* pyrite-type ZnSe2 (Pa-3): r²SCAN magnetization M 0.00 μ_B/atom
* AgCoF₆ (P1̄): r2SCAN+U modulus of elasticity in shear 19 GPa, modulus of elasticity 46 GPa
* Ta₄NiGa (P4/nbm), (210)-oriented surface, spin-restricted: r²SCAN surface energy γ 2.86 J/m^2
* Co₈Pt₃ (C2/m): r²SCAN formation energy per atom -0.07 eV per atom
* MnSiO₃ (C2/c): HSE volume 11.8 Å3/atom [experiment: MnSiO3 (P-1): volume = 11.60 Å³/atom (diffraction)]
* YScO3 (Pnma): a fit to the RPA's screening (on r2SCAN's bands) inverse range of the dielectric screening 1.45 Å⁻¹
* Li₂CaI₄ (C2/m): diffusion Monte Carlo on cohesion (with LDA's fixed nodes) DMC cohesive energy 3.132 eV per atom
* inverse spinel CoFe₂O₄ (Imma): r2SCAN+U magnetization M 0.43 μ_B/atom [experiment: CoFe2O4 (spinel, Fd-3m): saturation moment per atom = 0.529 μB]
* CuCdGaS₃ (Cm): HSE06+D3 theoretical smallest valence-to-conduction band separation at the same k-point 1.55 eV, theoretical SOC-corrected band gap 1.55 eV, crystallographic density D_x 4.70 g/cm³, formation energy with respect to competing phases 28 meV per atom
* Na3(BH4)2 (R-3m): r²SCAN crystallographic density D_x 1.05 g/cm³, formation energy with respect to competing phases 38 meV per atom, energy of cohesion 2.96 eV per atom, total density of states (TDOS) at E_F 0.05 per eV per atom
* Mn2TiO6 (P-31m): r²SCAN modulus of elasticity in shear 137 GPa, modulus of elasticity 348 GPa
* MnPt5 (Cmmm): r²SCAN modulus of elasticity in shear 85 GPa, modulus of elasticity 228 GPa
* MgBe₂Te₃ (Cc): r²SCAN volume 26.0 Å3/atom
* SiI₂Br (C2/m): r2SCAN+rVV10 crystallographic density D_x 3.85 g/cm³, formation energy with respect to competing phases 7 meV per atom, energy of cohesion 2.82 eV per atom
* CoV2Se4 (C2/m): r²SCAN modulus of elasticity in shear 44 GPa, modulus of elasticity 109 GPa
* Cs₃Bi (Fm3̄m): r²SCAN volume 51.4 Å3/atom